DFT results

LiCaNiF6 [C2/c] / r²SCAN+U / formation enthalpy -2.97 eV per atom
sodium orthosilicate [P-1] / evGW0 / calculated energy band gap 7.16 eV
ScFeSr4O8 [P4/mmm] / DFT-r2SCAN / max. atomic moment 2.86 Bohr magnetons / magnetization 0.25 T / spin polarization ratio at the Fermi energy (absolute value) 85 % / ferromagnetic stabilization energy relative to the lowest competing magnetic order 15 meV per magnetic atom
MnCoF6 [R-3] / DFT-r2SCAN / max. atomic moment 2.69 Bohr magnetons / magnetization 0.00 T / ferromagnetic stabilization energy relative to the lowest competing magnetic order -21 meV per magnetic atom
FeMg2Rb4Cl11 [Amm2] / r²SCAN+U+rVV10 / theoretical density 2.82 g/cm^3
NiPtS2 [Pmmm] / DFT-HSE06 / calculated energy band gap 0.96 eV
gadolinium vanadate [I4_1/a] / DFT-r2SCAN / max. atomic moment 6.89 Bohr magnetons / magnetization 0.00 T / ferromagnetic stabilization energy relative to the lowest competing magnetic order -1 meV per magnetic atom
CsCo2Te2 [Cmmm] / DFT-r2SCAN / magnetic moment per atom 0.00 μB per atom
thorium silicate [I4_1/a] / DFT-HSE06 / magnetic moment per atom 0.00 μB per atom
AuOBr [Cmme] / r²SCAN+D4 / formation enthalpy -0.13 eV per atom
WTiB2 [Amm2] / DFT-PBE / theoretical density 10.17 g/cm^3 / cohesive energy per atom 7.33 eV per atom / Fermi-level density of states 0.20 per eV per atom
AuYGe [Imm2] / DFT-r2SCAN / formation enthalpy -0.88 eV per atom
Ba2PBr [R-3m] / evGW0 / calculated energy band gap 2.46 eV
Zn9Cu6Mn2Ce2 [R-3m] / DFT-r2SCAN / formation enthalpy -0.20 eV per atom
potassium hexachloromanganate(IV) [Fm-3m] / DFT-r2SCAN / formation enthalpy -1.72 eV per atom
Ir4Ni [I4/m] / DFT-r2SCAN / max. atomic moment 0.70 Bohr magnetons / magnetization 0.20 T / spin polarization ratio at the Fermi energy (absolute value) 23 % / ferromagnetic stabilization energy relative to the lowest competing magnetic order 22 meV per magnetic atom
Pb2MgTeO6 [R3] / DFT-r2SCAN / theoretical density 8.57 g/cm^3 / energy above the lowest-energy combination of other phases 2 meV per atom / cohesive energy per atom 4.28 eV per atom
TlLiTe [Cmcm] / r²SCAN+rVV10 / magnetic moment per atom 0.00 μB per atom
wurtzite HgTe [P63mc] / DFT-r2SCAN / formation enthalpy -0.19 eV per atom; vs experimental value: HgTe (F-43m): formation enthalpy = -33.89 kJ/mol
CrBeLa3S7 [P6_3] / DFT-r2SCAN / calculated energy band gap 1.53 eV
Bi4La3Li3 [I-43d] / DFT-HSE06 / calculated direct gap Eg^dir 0.61 eV
Cu2Sb-type manganese aluminum germanide / r²SCAN+rVV10 / max. atomic moment 2.53 Bohr magnetons / magnetization 0.62 T / spin polarization ratio at the Fermi energy (absolute value) 46 % / ferromagnetic stabilization energy relative to the lowest competing magnetic order 31 meV per magnetic atom; vs experimental value: ordered moment = 1.4 μB (powder, for Mn, neutron diffraction), saturation magnetisation = 0.369 T (tetragonal, single crystal, 298 K, magnetization curves)
Cm3NiPd2 [Cmcm] / DFT-r2SCAN / formation enthalpy -0.64 eV per atom
AlBaSiH [P3m1] / r²SCANh / magnetic moment per atom 0.00 μB per atom
α-gadolinium sesquisulfide / DFT-r2SCAN / bulk modulus 80 GPa
Ni3Co [Pnma] / DFT-r2SCAN / theoretical density 9.23 g/cm^3 / energy above the lowest-energy combination of other phases 26 meV per atom / cohesive energy per atom 4.66 eV per atom / Fermi-level density of states 1.01 per eV per atom
HgNi3O6 [C2/m] / DFT-r2SCAN / atomic volume 12.2 Å^3/atom
La3Sr4Sb4Cl6 [R-3m] / DFT-r2SCAN / G-modulus 17 GPa / E-modulus 45 GPa
Co2Fe3O6 [C2/m] / DFT-r2SCAN / max. atomic moment 3.71 Bohr magnetons / magnetization 0.00 T / ferromagnetic stabilization energy relative to the lowest competing magnetic order -77 meV per magnetic atom
VSiF6 [P-31c] / r²SCAN+U (remark: the magnetic order is undecided) / magnetic moment per atom 0.38 μB per atom
PbTl2Te2 [R-3m] / r²SCAN+rVV10 / formation enthalpy -0.36 eV per atom
Pd11Hf8 [P4/mmm] / DFT-r2SCAN / formation enthalpy -0.68 eV per atom